Simulation summary

According to PET-OMat-S (machine-learned potential), monoclinic Ag2Ni3Sn2 (space group C2/m) (-0.75% uniaxial deformation along [010]) has a volume of 17.5 Å³/atom.

At the EAM (force field) level, tetragonal FeNi2 (space group I4/mmm) ((001) plane strained biaxially by +2.4%) shows a volume of 10.7 Å³/atom.

According to PET-OMat-S (machine-learned potential), Heusler FeCo2In has a volume of 13.3 Å³/atom. When it is measured, the volume is 11.67 Å³/atom (diffraction).

At the DFT-PBE level, trigonal ordered Cd0.5Zn0.5Te (space group P3m1) shows a volume of 32.5 Å³/atom.

At the DFT-PBE level, tetragonal silver indium diselenide shows a volume of 28.8 Å³/atom. As measured, AgInSe2 (I-42d) has a volume of 27.00 Å³/atom (diffraction).

According to DFT-PBEsol, rhombohedral In4PbSi (space group R3m) has a volume of 26.6 Å³/atom.

According to DFT-PBEsol, monoclinic CsRbGeBr3I3 (space group C2) has a volume of 36.6 Å³/atom.

According to PET-MAD-S 1.6+D3(BJ) (machine-learned potential), MgHg4S5 (space group I-4) (-3% uniaxial strain along [110]) has a volume of 24.9 Å³/atom.